Benchmark for KLi6BiO6 (R-3m)

Volume. Calculations give 10.53 Å³/atom with HSE06, 10.63 Å³/atom with PET-OMAD-S (machine-learned potential), 10.6 Å³/atom with r²SCAN+rVV10, 11.02 Å³/atom with PBE, 11.02 Å³/atom with PBE+D4, 11.02 Å³/atom with AM05, 10.67 Å³/atom with PBEsol, 10.59 Å³/atom with r2SCAN, 11.31 Å³/atom with MACE-MPA-0 (machine-learned potential) and 10.22 Å³/atom with PET-OMAD-S+D3(BJ) (machine-learned potential). Experiment gives 10.65 Å³/atom (293 K, diffraction).

Lattice constant a. Calculations give 8.518 Å with PBE and 8.398 Å with r2SCAN. In the lab it is 8.416 Å (293 K, diffraction).

Lattice constant c. Calculations give 7.378 Å with PBE and 7.284 Å with r2SCAN. Experiment gives 7.294 Å (experiment).